Computed values

I3OP in Pmn2_1, #31, [001] axis strained uniaxially by +0.5% by optPBE-vdW (remark: doubtful: the differences between the cells may be largely numerical noise or rounding) → calculated smallest valence-to-conduction band gap at the same k-point 2.218 eV
C10H10Cl2HgN6O2 in P-1, at 1.5 GPa by rVV10 → volume 10.2 Å³ per atom; vs measured: C10H10Cl2HgN6O2 (P-1) at ambient pressure: volume 11.54 Å³/atom (298 K, diffraction)
intermetallic GdPdAl in Pnma, #62 by PET-OMat-S (machine-learned potential) → arithmetic mean of the Voigt and Reuss shear moduli 28.54 GPa, Young's modulus (Voigt–Reuss–Hill average) 77.05 GPa, VRH Poisson's ratio 0.350, aggregate compressional wave velocity V_P 3.975 km/s, S-wave velocity of the polycrystalline material 1.910 km/s, Debye temperature (elastic) 233.4 K
AsGaNSb in Pmm2, #25 by MACE-MPA-0 (machine-learned potential) (remark: doubtful: it relaxed to a cell whose proportions differ from the given one's by over 8%) → volume 21.1 Å³ per atom
Pb6S2SeTe3 in C2/m, #12, (001) biaxial strain, ε_∥ = +1.5%, ε_⊥ = 0 by DFT-PBEsol → energy at which optical absorption first reaches 10 per micrometre 1.267 eV, reflectance R at λ = 589 nm 66.81 %, real part of the complex refractive index at 589 nm 6.077, absorption index k at 589 nm 4.812, real part of the complex refractive index at 193 nm 1.282, absorption index k at 193 nm 1.494
intermetallic LaBi2 in P4/nmm, #129 by DFT (LDA) (remark: doubtful: it includes the strain energy of another functional's geometry) → energy relative to the Cmcm phase 89.88 meV per atom
Ag2HgPbS2Te2 in C2, #5 by PET-MAD-S 1.6 (machine-learned potential) → volume 29.7 Å³ per atom
intermetallic VIr7 in P-6m2, #187 by r2SCAN+rVV10 → formation energy from the elements -0.22 eV per atom
half-Heusler MnNiSb in F-43m, #216 by DFT (LDA) → near-Fermi-level density of states (DOS, window half-width ≈ 0.2 eV) 0.298 states/eV per atom, avg. Fermi velocity v_F 6.966 10⁵ m/s, degree of spin polarisation around E_F 56.95 %, max. atomic spin moment m_s 3.408 Bohr magnetons; vs measured: ordered moment 3.79 μB (for Mn, at 15 K, by polarised neutron scattering)
Sn2MgO3 in Pmn21, +2% biaxial strain in the (001) plane by DFT-r2SCAN → energy at which optical absorption first reaches 10 per micrometre 2.208 eV, reflectance R at λ = 589 nm 24.56 %, real part of the complex refractive index at 193 nm 1.712, absorption index k at 193 nm 1.072
rubidium erbium sulfide RbErS2 in R-3m, #166, under 6 GPa pressure by WC → magnetic moment 0.75 μB/atom
Fe3In4 in C2/m by PET-OMat-S (machine-learned potential) → Debye temperature (elastic) 225.0 K
Al3As3BSb in Amm2, #38 by DFT-PBEsol → calculated band gap 0.69 eV
O4SiSn in P321, #150 by DFT-HSE06 → formation energy from the elements -2.14 eV per atom
PtV2Ge4 in R-3m by DFT-r2SCAN → formation energy from the elements -0.16 eV per atom
Pb2STe in Pmc2_1, #26 by DFT-PBEsol → calculated density 6.569 g/cm³, average nearest-neighbor distance 2.870 Å, a 4.717 Å, unit cell dimension b 9.681 Å, lattice constant c 6.356 Å, mean bond length between the Pb site and its 4 nearest neighbours 2.993 Å
iron gallium carbide Fe2GaC in P-6m2, #187 by DFT-HSE06 → near-Fermi-level density of states (DOS, window half-width ≈ 0.4 eV) 0.258 states/eV per atom, max. atomic spin moment m_s 1.963 Bohr magnetons
cadmium tin selenide CdSn4Se5 in I4/m, #87, under 3 GPa pressure by DFT-PBEsol → volume 24.4 Å³ per atom
Ga4Se7TeTl4 in P3m1, #156 by TM (remark: doubtful: it includes the strain energy of another functional's geometry) → formation energy from the elements -0.28 eV per atom
AuCl3 in P21/c by HSE06+D3(BJ) → calculated band gap 2.37 eV
AgO5Te2 in C2/c, #15 by r2SCAN+D3(BJ) → volume 14.9 Å³ per atom
Br6Rb2Se in Fm-3m, #225, with the lattice vectors of Rb2SeCl6 by DFT-HSE06 → calculated smallest valence-to-conduction band gap at the same k-point 2.688 eV, hole effective mass m_h* harmonically averaged over directions 1.284 mₑ, arithmetic mean of the Voigt and Reuss shear moduli 12.04 GPa, Young's modulus (Voigt–Reuss–Hill average) 31.53 GPa, elastic stiffness c11 38.09 GPa, elastic stiffness c12 22.20 GPa
barium magnesium oxide BaMgO2 in P4/nmm, #129 by rigid-ion Morse (force field) → elastic stiffness c11 119.3 GPa, elastic stiffness c12 133.8 GPa, elastic stiffness c13 30.08 GPa, elastic stiffness c33 163.3 GPa, elastic stiffness c44 25.26 GPa
yttrium carbide Y3C2 in R-3m, #166, under 1 GPa pressure by DFT-r2SCAN → near-Fermi-level density of states (DOS, window half-width ≈ 0.2 eV) 0.277 states/eV per atom